Within DFT (LDA), the (100) facet of tetragonal yttrium tetraboride [P4/mbm, No. 127] (3.5 Å thick) is found to have a density of states within about 0.2 eV of the Fermi level of 0.359 states/eV per atom.
tetragonal BiTa<sub>2</sub>Ge<sub>2</sub>Sb [P4mm, No. 99] was studied in PBE+rVV10L, where its density of states within about 0.4 eV of the Fermi level equals 0.300 states/eV per atom.
The (10-10) surface of LuAl3 [P63/mmc] (10.5 Å film) was studied in r2SCAN+D4, where its work function equals 3.5 eV.
In6Ga2BAl3Sb12 [P1] was studied in DFT-PBE (remark: doubtful: it includes the strain energy of another functional's geometry), where its formation energy equals 0.0 eV per atom.
Within GLLB-SC, ilmenite-type zinc metatitanate is found to have a computed band gap of 5.2 eV. As measured, it has a band gap of 3.1 eV.
The (110) facet of sphalerite-type cadmium telluride (6.9 Å thick) was studied in HSE06@PBE, where its computed smallest direct gap equals 2.209 eV. Experiment gives bulk CdTe (F-43m) a band gap of 1.44 eV (298 K).
Within DFT-PBE, Si2Ge5C [P-42m] is found to have a formation energy of 0.3 eV per atom.
Within DFT-PBEsol, a neutral Ag-on-Na antisite in NaAgSe [P4/nmm] (24-atom cell, from the pure elements) is found to have a formation energy of 1.5 eV.
The (11-20) facet of wurtzite zinc sulfide [P6<sub>3</sub>mc, No. 186] (7.7 Å thick) was studied in DFT-PBE, where its electron affinity equals 3.6 eV. Measurements on ZnS (phase not stated) find an electron affinity of 3.9 eV (300 K).
The (100) facet of monoclinic gallium oxide (17.9 Å thick) was studied in r2SCAN+rVV10, where its electron affinity equals 4.5 eV. Experimentally, the (100) surface of Ga2O3 (C2/m) has an electron affinity of 4 eV (single crystal, (100) face, photoemission spectroscopy).
Ga substituting for Mg in AlB2-type MgB2 [P6/mmm] (1 in 8) was studied in MACE-MPA-0 (machine-learned potential), where its substitution energy equals 1.2 eV.
Within PW91, the (001) surface of ramsdellite MnO2 [Pnma] (7.0 Å film) (remark: not the ground state) is found to have a net magnetic moment of 1.0 μB per atom.
Within DFT-HSE06, a neutral N vacancy defect (Vac<sub>N</sub>) (site 1 of 2) in monoclinic AuAlC<sub>2</sub>N<sub>4</sub> [C2/m, No. 12] (simulation box of 24 atoms) is found to have a computed widest gap near the Fermi level of 2.198 eV, a computed gap between filled and empty levels of 0.419 eV, a net spin moment of the cell of 0.999 μB and a largest spin moment on one atom of 0.061 μB.
The (11-20) facet of rhombohedral InGaAsSb [R3m, No. 160] (4.3 Å thick) was studied in DFT-PBEsol, where its electron affinity equals 3.8 eV.
Within r2SCAN+rVV10, a neutral F vacancy defect (Vac<sub>F</sub>) in orthorhombic tantalum fluoride (Ta<sub>2</sub>F) [Fmmm, No. 69] (simulation box of 36 atoms) is found to have a density of states within about 0.4 eV of the Fermi level of 0.657 states/eV per atom.
An I-for-Te substitution (I<sub>Te</sub>) in trigonal zirconium ditelluride [P-3m1, No. 164] (biaxial ε<sub>∥</sub> = -0.75% on (0001), doping level 1/18) was studied in PBE+D3(BJ), where its lattice constant a equals 3.846 Å, its lattice constant c equals 6.607 Å, its mean distance from the doped site to its 3 nearest neighbours equals 2.943 Å and its change in volume per atom equals 0.628 %.